DFT results

compound	space group	system	method	remark	result	experiment
Ga$_{2}$Ru$_{3}$Sb$_{2}$	C2/m	-	DFT (PBE)	-	ρ 8.536 g/cm3; avg. NN distance r$_{NN}$ 2.577 Å; lattice parameter a 12.60 Å; unit-cell parameter b 4.072 Å; unit cell dimension c 5.515 Å; lattice angle β of the conventional cell 109.4 deg	-
AsGaInP	P3m1	at 2 GPa	PET-OMAD-S (machine-learned potential)	-	lowest zone-center optical phonon frequency (negative if imaginary) 45.39 1/cm	-
LuS (lutetium monosulfide)	F-43m	-	DFT (PBE)	-	V/N 26.5 Å^3/atom	LuS (Fm-3m): volume 18.82 Å³/atom (diffraction)
HfVSiGe	Pmm2	at 10 GPa	PW91	-	electronic DOS in a window of about ±0.2 eV centered on the Fermi energy 0.482 states/eV per atom	-
TaVN2	P-6m2	-2% biaxial strain in the (0001) plane	DFT (r2SCAN)	without LO-TO splitting	highest-frequency Γ mode without LO–TO splitting 677 1/cm	-
TaNbN2	P3m1	-	DFT (r2SCAN)	-	lattice parameter a 3.157 Å; unit cell dimension c 18.16 Å; ρ 9.596 g/cm3; avg. NN distance r$_{NN}$ 1.972 Å	-
TaMoTe4	-	sheet, +3% biaxial strain in its plane	r2SCAN+rVV10	-	electronic DOS in a window of about ±0.2 eV centered on the Fermi energy 0.652 states/eV per atom	-
NaFeO$_{2}$ (sodium ferrite)	C2/m	+2% biaxial strain in the (001) plane, other dimensions held	DFT (PBEsol)	doubtful	avg. NN distance r$_{NN}$ 2.113 Å; minimum distance from O to its nearest neighbors 2.020 Å; d$_{max}$ from O to its first coordination shell 2.124 Å	-
O$_{6}$SnSr$_{2}$Zr	Fm-3m	-	HSEsol	-	calculated smallest direct gap 5.727 eV	-
Li$_{8}$O$_{6}$Zr	R-3	-	PET-OMat-S (machine-learned potential)	-	V/N 9.1 Å^3/atom	-
P$_{4}$S$_{5}$ (tetraphosphorus pentasulfide)	P2$_{1}$/m	+1.5% uniaxial strain along [001]	rev-vdW-DF2	doubtful	m$_{e}$* 0.81 m_0	-
CSi$_{3}$	P-4m2	-	GFN1-xTB (tight binding)	-	V/N 16.0 Å^3/atom	-
Ni$_{2}$SiZn$_{3}$	Fd-3m	at 3 GPa	RPBE	doubtful	electronic DOS in a window of about ±0.4 eV centered on the Fermi energy 0.310 states/eV per atom	-
CrBr$_{2}$ (chromous bromide)	C2/m	-	r2SCAN+rVV10	not the ground state	lowest zone-center optical phonon frequency (negative if imaginary) 71.14 1/cm	-
O$_{5}$SbTa	Cmcm	-	DFT (PBEsol)	-	calculated smallest direct gap 1.016 eV	-
ε-indium(II) selenide	-	-	MACE-MPA-0+D3(BJ) (machine-learned potential)	-	V/N 30.2 Å^3/atom	-